DFT results

PBEsol gives orthorhombic Al2 Ga3 In1 P6 [Pmm2, #25] a mean atomic volume of 21 Å³/atom.

In experiments on unstrained GaSe (P63/mmc), the volume is 24.13 Å³/atom (diffraction). SevenNet-l3i5+D3(BJ) (machine-learned potential) predicts that gamma-GaSe [R3m] (+1% uniaxial strain along [1-100]) has a mean atomic volume of 25 Å³/atom.

r2SCAN predicts that B2 PdAl (remark: without LO-TO splitting) has a highest Γ-point phonon frequency of 237 cm^-1.

r2SCAN predicts that orthorhombic Ga2 S1 Te2 [Imm2, #44] has a mean atomic volume of 29 Å³/atom.

r2SCAN predicts that tetragonal Cu1 Pd2 Pt1 [P4/mmm, #123] (in the Pd2PtAu lattice) has a theoretical bandgap of 0.0 eV.

mBEEF predicts that rhombohedral Er2 Sb1 Se1 [R-3m, #166] has a mean atomic volume of 28 Å³/atom.

r2SCAN gives cubic Ag1 Pt1 Zr6 [Pm-3, #200] an EPC constant λ of 0.840 and an average distance an electron travels between collisions at 300 K of 1.977 nm.

rev-vdW-DF2 predicts that orthorhombic ordered In0.25Ga0.25Al0.5N [Pmm2, #25] has a theoretical smallest direct gap of 1.804 eV.

LDA gives rhombohedral ordered In0.4Ga0.2Al0.4N [R3m, #160] a hole eff. mass (directional harmonic avg.) of 0.402 m0.

Experimentally, unstrained GeO2 (P42/mnm) has an electronic permittivity of 4.4 (along c). Experimentally, unstrained GeO2 (quartz, P3121) has a refractive index of 1.735. r2SCAN+D3(BJ)-ATM predicts that alpha-PbO2-type GeO2 [Pbcn] (+3% shear strain between [010] and [100]) has a lowest Γ-point phonon frequency excluding acoustic modes (imaginary reported as negative) of 198.5 cm^-1, a ⟨ε∞⟩ of 4.090 and an isotropically averaged refractive index n(λ → ∞) of 2.022.

r2SCAN predicts that monoclinic In2 S1 Se2 [Cm, #8] has a hole eff. mass (directional harmonic avg.) of 0.991 m0.

AM05 predicts that trigonal Al1 B1 P2 [P3m1, #156] (uniaxial strain ∥ [11-20]: +2%) has a theoretical bandgap of 0.4 eV.